Computed values

| compound | system | functional | computed bandgap energy [eV] | observed |
|---|---|---|---|---|
| platinum | under 4.5 GPa | DFT (PBE) | 0.0 | Pt (Fm-3m) at ambient pressure: band gap = 0 eV (a metal, no gap) |